{"formula": "B2 C1 Ge1 Pb1", "sg": "Ima2", "case": "at p = 9 GPa", "xc": "DFT-PBE", "density of states within about 0.2 eV of the Fermi level [states/eV per atom]": 0.152}
{"formula": "Hf1 N3 Ti1 Zr1", "sg": "P3m1", "case": "+1% [0001] uniaxial strain", "xc": "DFT (LDA)", "density of states within about 0.2 eV of the Fermi level [states/eV per atom]": 0.336}
{"formula": "SnAg2Cd", "sg": "Fm-3m", "case": "at 12 GPa", "xc": "DFT (LDA)", "density of states within about 0.2 eV of the Fermi level [states/eV per atom]": 0.303}
{"formula": "Mo1 Nb1 S2 Se2", "sg": "P3m1", "case": "(0001) plane strained biaxially by -0.8%", "xc": "DFT-PBEsol", "density of states within about 0.2 eV of the Fermi level [states/eV per atom]": 0.463}
{"formula": "Ge2 Pt6 Si1", "sg": "P-62m", "xc": "WC", "density of states within about 0.2 eV of the Fermi level [states/eV per atom]": 0.206}
{"formula": "Ni1 Si2", "sg": "Fm-3m", "xc": "DFT (LDA)", "density of states within about 0.2 eV of the Fermi level [states/eV per atom]": 0.292, "mean Fermi velocity [10⁵ m/s]": 6.620}
{"formula": "Ag2 Pd1 Sn1", "sg": "Pm", "xc": "DFT-PBEsol", "density of states within about 0.2 eV of the Fermi level [states/eV per atom]": 0.388}
{"formula": "NbTa5IrPt", "sg": "Pmm2", "case": "+2% biaxial strain in the (100) plane, other dimensions held", "xc": "DFT-PBE", "density of states within about 0.2 eV of the Fermi level [states/eV per atom]": 0.759, "energy relative to the unstrained cell [meV/atom]": 23.01, "mean in-plane stress, positive in tension [GPa]": 10.27}
{"formula": "La2TiCoO6", "sg": "Fm-3m", "case": "at 16 GPa", "xc": "DFT-PBEsol", "density of states within about 0.2 eV of the Fermi level [states/eV per atom]": 0.230, "spin polarisation near the Fermi level [%]": 86.62, "largest spin moment on one atom [μB]": 0.822, "measured": "La2TiCoO6 (P21/c) at ambient pressure: ordered moment 2.88 μB (for Co, 1.5 K, neutron powder diffraction)"}
{"formula": "Ba2 Bi1 Nb1 O6", "sg": "P4/mmm", "xc": "vdW-DF-C09", "density of states within about 0.2 eV of the Fermi level [states/eV per atom]": 0.112}
{"formula": "Ba2 O6 Ta1 Ti1", "sg": "P4/mmm", "case": "+2.4% [001] uniaxial strain, lateral dimensions fixed", "xc": "DFT-PBE", "density of states within about 0.2 eV of the Fermi level [states/eV per atom]": 0.250}
{"formula": "Cd7 Sb1", "sg": "P4/mmm", "xc": "DFT-r2SCAN", "remark": "doubtful", "density of states within about 0.2 eV of the Fermi level [states/eV per atom]": 0.406}
{"formula": "β-brass (CuZn)", "sg": "Pm-3m", "case": "(110)-plane biaxial strain: -3.6%, cell clamped out of plane", "xc": "DFT-PBEsol", "density of states within about 0.2 eV of the Fermi level [states/eV per atom]": 0.233, "mean Fermi velocity [10⁵ m/s]": 13.19, "energy relative to the unstrained cell [meV/atom]": 36.56, "mean in-plane stress, positive in tension [GPa]": -14.59}
{"formula": "C2 Si1 W1", "sg": "P6_3mc", "xc": "r2SCAN+rVV10+SOC", "density of states within about 0.2 eV of the Fermi level [states/eV per atom]": 0.321}
{"formula": "B2 CoFe", "sg": "Pm-3m", "case": "-3% uniaxial strain along [110], other dimensions held", "xc": "WC", "density of states within about 0.2 eV of the Fermi level [states/eV per atom]": 0.742, "mean Fermi velocity [10⁵ m/s]": 3.408, "spin polarisation near the Fermi level [%]": -62.38, "largest spin moment on one atom [μB]": 2.744, "measured": "unstrained CoFe (Pm-3m): ordered moment 2.8 μB (for Fe, ordered alloy, approximate, neutron diffraction and magnetization)"}
{"formula": "Hf2 Ni1 Ru1 Si2", "sg": "R-3m", "case": "at p = 3 GPa", "xc": "DFT-PBEsol", "remark": "doubtful", "density of states within about 0.2 eV of the Fermi level [states/eV per atom]": 0.275}
{"formula": "Al2 Pt1 Ta1", "sg": "I4/mmm", "xc": "DFT-r2SCAN", "density of states within about 0.2 eV of the Fermi level [states/eV per atom]": 0.550, "mean Fermi velocity [10⁵ m/s]": 3.653}
{"formula": "In1 Li2 V1", "sg": "P6_3/mmc", "case": "at p = 2 GPa", "xc": "DFT-PBEsol", "density of states within about 0.2 eV of the Fermi level [states/eV per atom]": 0.821, "spin polarisation near the Fermi level [%]": 43.96, "largest spin moment on one atom [μB]": 2.344}
{"formula": "Mn1 O6 Ru1 Y2", "sg": "Fm-3m", "xc": "DFT (LDA)", "remark": "doubtful", "density of states within about 0.2 eV of the Fermi level [states/eV per atom]": 0.304}
{"formula": "As1 Pb4", "sg": "I4/mmm", "case": "[100], [001] shear strain component = +1.5%", "xc": "DFT (LDA)", "density of states within about 0.2 eV of the Fermi level [states/eV per atom]": 0.488, "energy relative to the unstrained cell [meV/atom]": 0.342, "shear stress [GPa]": 0.302}
{"formula": "1T-PdTe2", "case": "at p = 6 GPa", "xc": "DFT-PBE", "density of states within about 0.2 eV of the Fermi level [states/eV per atom]": 0.478, "mean Fermi velocity [10⁵ m/s]": 7.177, "Drude plasma energy (mean over directions) [eV]": 6.186, "Drude plasma energy (in the basal plane) [eV]": 6.301, "Drude plasma energy (along c) [eV]": 5.949, "resistivity times mean free path, ρλ (mean over directions) [10⁻¹⁶ Ω m²]": 11.84, "measured": "PdTe2 (P-3m1) at ambient pressure: plasma energy 4.5 eV (in the basal plane, 10 K, infrared reflectivity); PdTe2 (P-3m1): plasma energy 4.5 eV (roughly, in the basal plane, at a low temperature, from the optical conductivity's spectral weight, on a single crystal)"}
{"formula": "D023 HfAl3", "case": "(110)-plane biaxial strain: +3%, cell clamped out of plane", "xc": "TPSS", "density of states within about 0.2 eV of the Fermi level [states/eV per atom]": 0.285}
{"formula": "NiAs-type MoN", "sg": "P63/mmc", "case": "+2.25% shear strain between [1-100] and [11-20]", "xc": "SCAN", "density of states within about 0.2 eV of the Fermi level [states/eV per atom]": 0.446, "mean Fermi velocity [10⁵ m/s]": 7.385}
{"formula": "B2 ScPt", "sg": "Pm-3m", "xc": "DFT-r2SCAN", "density of states within about 0.2 eV of the Fermi level [states/eV per atom]": 0.550, "mean Fermi velocity [10⁵ m/s]": 7.708, "shear modulus (Hill average) [GPa]": 44.78, "Young's modulus (Hill average) [GPa]": 122.4, "elastic constant C11 [GPa]": 195.8, "elastic constant C12 [GPa]": 130.5}